r²SCAN+SOC predicts that D022 NbAl3 (I4/mmm) (remark: doubtful: it includes the strain energy of another functional's geometry) has a formation energy of -0.49 eV per atom.
SevenNet-0 (machine-learned potential) predicts that GaInPSb (P2221, no. 17) has a formation energy of -0.16 eV per atom.
DFT-r2SCAN predicts that In4RhCo (Pmmm, no. 47) (SL with (m, n) = (2, 2)) has a formation energy of -0.18 eV per atom.
DFT-HSE06 predicts that MoTiS2TeSe (P3m1, no. 156) (SL with (m, n) = (2, 2)) (remark: doubtful: it includes the strain energy of another functional's geometry) has a formation energy of -0.89 eV per atom.
DFT-HSE06 gives Au8PtBa3 (R-3m, no. 166) a formation energy of -0.52 eV per atom.
DFT (LDA) gives CoCrSi (P63/mmc, no. 194) (remark: doubtful) a formation energy of -0.35 eV per atom.
DFT-PBEsol gives chalcopyrite AlCuTe2 a formation energy of -0.30 eV per atom.
DFT-r2SCAN predicts that GaIr (Pnma, no. 62) has a formation energy of -0.35 eV per atom. In the lab, GaIr (Pm-3m) shows a formation enthalpy of -86.6 kJ/mol (298 K, direct synthesis calorimetry).
DFT-PBEsol gives ZnSiP2 (R3m, no. 160) a formation energy of -0.19 eV per atom. As measured, ZnSiP2 (I-42d) has a formation enthalpy of -123.9 kJ/mol, or -0.321 eV/atom.
DFT-HSE06 gives CdKTlO2 (I4mm, no. 107) a formation energy of -0.76 eV per atom.
r²SCAN+SOC predicts that Ru3WTi2Ta2 (P4mm, no. 99) (SL with (m, n) = (2, 2)) has a formation energy of -0.50 eV per atom.
DFT-HSE06 gives LiCo2Si (Fm-3m) a formation energy of -0.20 eV per atom.
SevenNet-0 (machine-learned potential) predicts that HfZrTiN (Cm) (2 + 2 superlattice) has a formation energy of -0.99 eV per atom.
WC predicts that In2SbAs (Cm) (remark: doubtful: it includes the strain energy of another functional's geometry) has a formation energy of -0.11 eV per atom.
DFT-r2SCAN gives Pt2Fe2V (C2/m, no. 12) (remark: doubtful: it includes the strain energy of another functional's geometry) a formation energy of -0.35 eV per atom.
revTPSS predicts that Zr2Hf2C3S (Cmmm, no. 65) (SL with (m, n) = (1, 1)) (remark: doubtful: it includes the strain energy of another functional's geometry) has a formation energy of -1.18 eV per atom.
DFT-r2SCAN gives AgNb5 (Cmmm, no. 65) a formation energy of 0.12 eV per atom.
DFT-HSE06 gives ZrCa2SiO6 (P4/mmm, no. 123) (SL with (m, n) = (1, 1)) a formation energy of -3.00 eV per atom.
PET-OMAD-S+D3(BJ) (machine-learned potential) predicts that In2H2SeS (P-1, no. 2) (SL with (m, n) = (2, 2)) (remark: doubtful: it relaxed to a cell whose proportions differ from the given one's by over 8%) has a formation energy of -0.31 eV per atom.
DFT-r2SCAN predicts that WC-type ZrTe has a formation energy of -1.04 eV per atom.
DFT-HSE06 predicts that Ba2SrMgSe2S2 (Pm) (1 + 1 superlattice) has a formation energy of -1.97 eV per atom.
RPA@r²SCAN predicts that SbRh3 (Pm-3m, no. 221) has a formation energy of -0.29 eV per atom.
DFT-r2SCAN gives Ir4Ta2ScYSb4 (P21, no. 4) (SL with (m, n) = (2, 2)) a formation energy of -0.90 eV per atom.
BEEF-vdW gives RhNaSe2 (R-3m, no. 166) a formation energy of -0.68 eV per atom.